compound, symmetry, case, method, remark, result, measured
orthorhombic Cs2Pt3S2Se2, Fmm2, "(110) facet, 8.4-Å-thick slab", PBE, doubtful: it includes the strain energy of another functional's geometry, specific surface energy 0.74 J/m^2, -
tetragonal LiSb, P4/mmm, "neutral H interstitial (H(i)), Li-rich limit, 32-atom supercell", r2SCAN, doubtful, formation energy 0.86 eV, -
Na3BiO4, I-42m, -, HSE06@PBE, -, "calculated direct gap E_g,dir 3.182 eV", "Na3BiO4 (monoclinic, P2/c): band gap = 2.61 eV (powder)"
tetragonal IrCuAl4, I422, "(100) facet, 6.1-Å-thick slab", PBE, -, density of states within about 0.2 eV of the Fermi energy 0.403 states/eV per atom, -
tetragonal LaAlO3, I4/mcm, "Al-site Hg (HgAl), 1 out of 8", SevenNet-0 (machine-learned potential), -, substitutional energy 9.83 eV, -
tetragonal IrO2, P42/mnm, "(100) facet, 6.8-Å-thick slab", PBE, -, specific surface energy 1.91 J/m^2, -
rhombohedral CaPbS2, R-3m, -, PET-OMAD-S (machine-learned potential), -, lowest zone-centre optic mode frequency (negative when imaginary) 70.86 1/cm, -
ZnF2, -, "(001)-oriented film, thickness ~8 Å, Mg replacing the outermost Zn atoms", HSE06@PBE, -, ionization potential (IP) 9.15 eV, -
orthorhombic Ta2NbC3, Immm, "(010) facet, 6.7-Å-thick slab", PBE, -, work function φ 3.55 eV, -
trigonal InGaSeTe, P3m1, "free-standing 2D crystal, 2 monolayers", LDA, -, cleavage energy 0.16 J/m^2, -
tetragonal LaMnSi, P4/nmm, -, AM05, doubtful: it includes the strain energy of another functional's geometry, formation energy -0.50 eV per atom, -
tetragonal ZrO2, P42/nmc, "(100) facet, 8.9-Å-thick slab", PBEsol, -, conduction band minimum below the vacuum level 2.11 eV, ZrO2 (phase not stated): electron affinity = 2.5 eV